DFT results

When W2O3(PO4)2 (Pnnm) is calculated with DFT-HSE06, the calculated minimum direct band gap is 3.92 eV, the calculated energy gap including spin-orbit interaction is 3.84 eV and the calculated direct band gap with SOC is 3.90 eV.
When C14H9ClN2 (P21) is calculated with DFT-HSE06, the calculated minimum direct band gap is 3.36 eV and the calculated energy gap including spin-orbit interaction is 3.27 eV.
We ran DFT-HSE06 on Cs3ZnH5 (I4/mcm) and found that its calculated minimum direct band gap is 3.70 eV and its calculated energy gap including spin-orbit interaction is 3.70 eV.
We ran DFT-HSE06 on C13H12S2 (P21212) and found that its calculated minimum direct band gap is 4.35 eV and its calculated energy gap including spin-orbit interaction is 4.32 eV.
We ran DFT-HSE06 on Rb2Y4Cu4S9 (C2/m) and found that its calculated minimum direct band gap is 2.03 eV and its calculated energy gap including spin-orbit interaction is 1.87 eV.
We ran DFT-HSE06 on In2CrS4 (Imma) and found that its calculated minimum direct band gap is 0.66 eV.
We ran DFT-HSE06 on CsRb2CuO2 (Pnnm) and found that its calculated minimum direct band gap is 3.08 eV and its calculated energy gap including spin-orbit interaction is 3.02 eV.
When Na2PdSe2 (Cmc2_1) is calculated with DFT-HSE06, the calculated minimum direct band gap is 2.10 eV and the calculated energy gap including spin-orbit interaction is 1.54 eV.
We ran DFT-HSE06 on CaMg5Se6 (C2/m) and found that its calculated minimum direct band gap is 3.37 eV, its calculated energy gap including spin-orbit interaction is 2.89 eV and its calculated direct band gap with SOC is 3.23 eV.
When SrMnPu2N4 (Cmcm) is calculated with DFT-HSE06, the calculated minimum direct band gap is 1.35 eV.
When Cs2KScSb2 (Ibam) is calculated with DFT-HSE06, the calculated minimum direct band gap is 1.80 eV, the calculated energy gap including spin-orbit interaction is 1.76 eV and the calculated direct band gap with SOC is 1.77 eV.
When Ca2MgNpO6 (P21/c) is calculated with DFT-HSE06, the calculated minimum direct band gap is 4.09 eV.
We ran DFT-HSE06 on Sn2GeTe3 (Immm) and found that its calculated minimum direct band gap is 0.23 eV, its calculated energy gap including spin-orbit interaction is 0.07 eV and its calculated direct band gap with SOC is 0.07 eV.
When PdAs2F8 (C2/m) is calculated with DFT-HSE06, the calculated minimum direct band gap is 2.77 eV and the calculated energy gap including spin-orbit interaction is 2.74 eV.
When Bi2CuScSe5 (Cmc2_1) is calculated with DFT-HSE06, the calculated minimum direct band gap is 1.23 eV, the calculated energy gap including spin-orbit interaction is 0.87 eV and the calculated direct band gap with SOC is 0.87 eV.
We ran DFT-HSE06 on RbLiUCl6 (P-31c) and found that its calculated minimum direct band gap is 3.31 eV.
We ran DFT-HSE06 on monoclinic LiVO3 (C2/c) and found that its calculated minimum direct band gap is 4.78 eV and its calculated energy gap including spin-orbit interaction is 4.65 eV. Experimentally, it has a band gap of 3.1 eV (powder, 295 K, diffuse reflectance).
We ran DFT-HSE06 on TlAgTcBr6 (P312) and found that its calculated minimum direct band gap is 1.84 eV.
We ran DFT-HSE06 on Rb2Ag(SCN)3 (P21/c) and found that its calculated minimum direct band gap is 4.32 eV and its calculated energy gap including spin-orbit interaction is 4.27 eV.
We ran DFT-HSE06 on KBaSeBr (P4/mmm) and found that its calculated minimum direct band gap is 3.18 eV, its calculated energy gap including spin-orbit interaction is 3.02 eV and its calculated direct band gap with SOC is 3.02 eV.
We ran DFT-HSE06 on C20H18F4N2NiO6 (P-1) and found that its calculated minimum direct band gap is 4.67 eV.
When C10H14Cu2I2N4Se2 (P21/c) is calculated with DFT-HSE06, the calculated minimum direct band gap is 3.56 eV, the calculated energy gap including spin-orbit interaction is 3.46 eV and the calculated direct band gap with SOC is 3.48 eV.
We ran DFT-HSE06 on Li4GdTcO6 (C2) and found that its calculated minimum direct band gap is 1.92 eV.
We ran r²SCAN+U on CeYCl3 (C2/m) and found that its calculated minimum direct band gap is 0.66 eV.